First-principles data

[r2SCAN+rVV10] SnMoS2Se2 (space group Pm, #6), at p = 4 GPa: DOS within ~0.2 eV of E_F = 0.335 states/eV per atom
[HSE06] NiCo4Ge2 (space group R-3m, #166) (remark: doubtful: the cells may be in different spin or electronic states, so their differences needn't come from the stated change): DOS within ~0.2 eV of E_F = 0.466 states/eV per atom, spin polarization near the Fermi level = -39.70 %, largest on-site spin moment = 1.487 Bohr magnetons
[GAM] N2O (space group Pnma, #62), at p = 6 GPa (remark: doubtful): hole effective mass (harmonic mean over directions) = 3.374 mₑ
[PBEsol] fcc W: V/N = 16 Å3/atom [experimental value: W (Im-3m): volume 15.85 Å³/atom (diffraction)]
[PET-OMat-S (machine-learned potential)] Hf5Cr2N3 (space group R-3m, #166): G_VRH = 80.03 GPa, Young's modulus (Voigt–Reuss–Hill average) = 204.2 GPa, elastic constant C11 = 265.2 GPa, elastic constant C12 = 96.49 GPa, elastic constant C13 = 87.39 GPa, elastic constant C33 = 295.8 GPa
[BEEF-vdW] Fe3Co2Al3 (space group R3m, #160): magnetic moment = 0.4 μB/atom
[PBEsol] Ti3Mo5 (space group P4/mmm, #123): V/N = 15 Å3/atom
[MACE-MPA-0 (machine-learned potential)] Sc2PtCoGa4 (space group Amm2): G_VRH = 49.12 GPa, Young's modulus (Voigt–Reuss–Hill average) = 128.7 GPa, VRH Poisson's ratio = 0.310, longitudinal wave speed c_L in a polycrystal = 4.748 km s⁻¹, polycrystalline shear wave velocity = 2.491 km s⁻¹, θ_D from the mean sound velocity = 326.9 K
[HSE06] Mg5TeSe4 (space group Immm, #71), (100) in-plane biaxial strain of +2%, no out-of-plane cell relaxation (remark: doubtful): average electron effective mass = 0.28 mₑ
[MACE-MPA-0 (machine-learned potential)] Zr2Li3Ga (space group Fmmm): incompressibility = 59 GPa
[r2SCAN] PtAg (space group R-3m), +0.5% biaxial strain in the (0001) plane: V/N = 16 Å3/atom
[HSE06] ScSbLa2O6 (space group R3, #146): computed energy band gap = 3.7 eV
[PET-MAD-S 1.6 (machine-learned potential)] TiNbRh6In4 (space group Cmmm, #65) (remark: doubtful: it relaxed to a cell whose proportions differ from the given one's by over 8%): incompressibility = 151 GPa
[PET-MAD-S 1.6 (machine-learned potential)] Ta2Si3C2Ge3 (space group R3m): formation energy = 0.4 eV/atom
[HSE06+D3] SiBiTe3 (space group R-3, #148): computed energy band gap = 1.4 eV [experimental value: band gap 0.25 eV (infrared absorption edge)]
[LAK] TiMo3 (space group R-3m, #166): DOS within ~0.2 eV of E_F = 0.765 states/eV per atom, average v_F = 5.409 10⁵ m/s